Simulation summary

With r2SCAN meta-GGA, we obtain for olivine-type NaTmGeO₄ a bulk modulus B of 103 GPa.
With r2SCAN meta-GGA, we obtain for NaAg₄Ga₂ (P4₂/mnm) a pressure coefficient of the highest zone-center phonon frequency of 5.73 cm⁻¹ per GPa, a −∂ln ω/∂ln V of the highest-frequency phonon at Γ of 2.11, a pressure slope dν/dP of the highest-wavenumber Raman band of 5.21 cm⁻¹ per GPa, a lowest mode Grüneisen parameter among Γ-point phonons above 50 cm⁻¹ of 0.02 and a bulk modulus B under hydrostatic conditions of 69 GPa.
With r2SCAN meta-GGA, we obtain for a (110)-oriented RhPb₂ surface (I4/mcm) a surface formation energy of 0.5 J m⁻².
With r2SCAN+rVV10, we obtain for LiVCl₄ (P2/c) (remark: the magnetic order is undecided) a largest local moment of 1.72 μ_B, a saturation magnetic polarisation Js of 0.19 T and a min(E_non-FM) − EFM of 0.0 meV per magnetic atom.
With r2SCAN+rVV10, we obtain for a (113)-oriented HoNiIn₅ surface (P4/mmm) (non-spin-polarized) a vacuum work function of 4.1 eV.
With G0W0@r2SCAN, we obtain for tetradymite-type Sb₂Te₂Se a computed G₀W₀ quasiparticle gap to which the spectrum is aligned of 0.39 eV and a computed G0W0 band gap of 0.39 eV. When it is measured, the band gap is 0.34 eV (296 K, optical transmission).
Calculations on K3SbSe3 (P213) with derived from AMSET without the carriers' screening of phonons (r2SCAN's bands fitted to HSE06's, with spin-orbit coupling), and from the phonons' Boltzmann equation (r2SCAN+rVV10) yield a peak p-type ZT at 600 K with the lattice thermal conductivity scaled from 300 K of 0.136.
Calculations on CaTi(BO₃)₂ (R3̄) with an independent-particle absorption spectrum (r2SCAN, shifted to HSE06's gap) yield a computed offset of the absorption edge above Eg of 0.01 eV, a Δn at 589 nm of 0.115 and a refractive index n (λ = 589 nm) of 1.93.
With HSE06 hybrid DFT, we obtain for InSiS₃ (R3̄) a computed direct band gap of 2.86 eV and a computed Eg^SOC of 2.26 eV.
Calculations on MgCdZn₂Se₄ (I4̄2m) with Boltzmann equation in r2SCAN yield an off-diagonal fraction κOD/κL at 300 K (BTE, r2SCAN) of 1.79 %, a lattice thermal conductivity anisotropy ratio κ_max/κ_min at 300 K (BTE, r2SCAN) of 1.09, a lowest directional κL at 300 K (r2SCAN) of 7.00 W/mK, a mean relative phonon linewidth at 300 K (BTE, r2SCAN) of 1.02 % and an average κL at 300 K (BTE, r2SCAN) of 7.42 W/mK.
Calculations on the (210) surface of TiTc (Pm-3m) with r2SCAN meta-GGA yield a surface formation energy of 2.8 J m⁻².
Calculations on SrCu(TeO3)2 (C2/c) with r2SCAN+U yield a phonon mean free path at 50% cumulative lattice thermal conductivity at 300 K (BTE, r2SCAN+U) of 13.3 nm and a r2SCAN+U BTE 4ph share of heat-carrying phonon scattering at T = 300 K of 10.4 %.
With DD-RSH-CAM with spin-orbit coupling, we obtain for AlSiSe3 (P-31m) a computed lowest direct band-to-band transition energy minus band gap in DD-RSH-CAM of 0.36 eV.
Calculations on chalcopyrite zinc germanium arsenide with DD-RSH-CAM with spin-orbit coupling yield a computed band gap Eg of 1.2 eV. Experiment gives it a band gap of 1.15 eV (chalcopyrite, 300 K).
With DFT (PBEsol), we obtain for BaMg2Si2 (I4/mmm) a square-wire resistivity ρ (w = 8 nm, T = 300 K) of 78.3 μΩ cm.
With r2SCAN meta-GGA, we obtain for KGe₂N₃ (Cmc2₁) a shear modulus μ of 88 GPa and a Young's modulus of 223 GPa.
With r2SCAN+rVV10, we obtain for YNi₂Ge₂ (I4/mmm) a net spin moment of 0.0 Bohr magnetons per atom.
With HSE06 hybrid DFT, we obtain for Tb₂TeS₂ (Pnma) a cell volume per atom of 24 Å³ per atom.
With r2SCAN meta-GGA, we obtain for ZrTi3 (P6/mmm) a formation enthalpy of 0.0 eV atom⁻¹.
Calculations on Mg₄Pt₂Cd (R3̄m) with r2SCAN meta-GGA yield a net spin moment of 0.0 Bohr magnetons per atom.
With HSE06 hybrid DFT, we obtain for Mg₃Ga₂S₆ (R3) a cell volume per atom of 23 Å³ per atom.
Calculations on Pb5Bi2Te8 (P-3m1) with r2SCAN+rVV10 yield a bulk modulus B of 38 GPa.
With DFT (PBEsol), we obtain for Ca₄Cu₃Ga (Pmm2) a formation enthalpy of -0.2 eV atom⁻¹.
With r2SCAN's bands fitted to HSE06's (with spin-orbit coupling), we obtain for RhSbTe (P2₁3) an energy gap Eg of the band structure used, at the HSE06+SOC level of 0.72 eV.